DFT results

Crystal	Space group	System	Method	Remark	Result	experiment
TaVSe5	I4mm	at 1 GPa	CHGNet 0.3.0 (machine-learned potential)	-	volume 37.4 Å^3/atom	-
F6K2PbSn	P4/mmm	-	r²SCAN	-	volume 21.1 Å^3/atom	-
bulk Janus 3R-MoSSe	-	+2% [11-20] uniaxial strain	vdW-DF2	-	lowest zone-center optical phonon frequency (negative if imaginary) 173.3 1/cm	-
half-Heusler niobium iron antimonide	-	-	r²SCAN	-	compression modulus 180 GPa	-
Bi2IO4Pr	P4/mmm	-	PBEsol	-	cell parameter a 3.960 Å; lattice parameter c 9.444 Å; D_calc 8.406 g/cm3; average nearest-neighbor distance 2.444 Å	a = 3.969, c = 9.619 Å (diffraction)
ordered Hf0.25Ti0.75	Imm2	-2.4% [100] uniaxial strain	PBEsol	-	volume 17.8 Å^3/atom	-
Ge4NiPd2Pt	Pm	ε_biax = +3% in the (100) plane	PBEsol	-	maximum first-shell bond length around nickel 2.572 Å; relative change in the (100) interplanar spacing -3.179 %	-
N2Nb4O	P-6m2	-	WC	-	volume 12.5 Å^3/atom	-
ordered Cd0.75Zn0.25S	P-43m	-	Stillinger-Weber (force field)	without LO-TO splitting	top zone-centre optical mode 417 1/cm	-
PbSeSn2Te2	P3m1	-	PBEsol	-	volume 30.2 Å^3/atom	-
Al4BInN6	P3m1	-	PET-MAD-S 1.6 (machine-learned potential)	-	elastic stiffness constant C11 184.0 GPa; elastic stiffness constant C12 262.9 GPa; elastic stiffness constant C13 110.3 GPa; elastic stiffness constant C33 426.0 GPa; elastic stiffness constant C44 79.03 GPa	-
Co3Fe4Mn	Cmm2	-	MACE-MPA-0 (machine-learned potential)	-	compression modulus 172 GPa	-
Pb3Te7Zr2	I4/mmm	-	PBEsol	doubtful	lattice parameter c 25.82 Å	-
CoFeO8Ti4	F-43m	-	PET-OMat-S (machine-learned potential)	-	compression modulus 143 GPa	-
GaSb2	Pa-3	-	r²SCAN	doubtful	density of states N(E) averaged over approximately EF ± 0.4 eV 0.564 states/eV per atom	-
Ag4KO4Sc	I-4m2	P = 10 GPa	r²SCAN	-	volume strain εV -10.72 %	-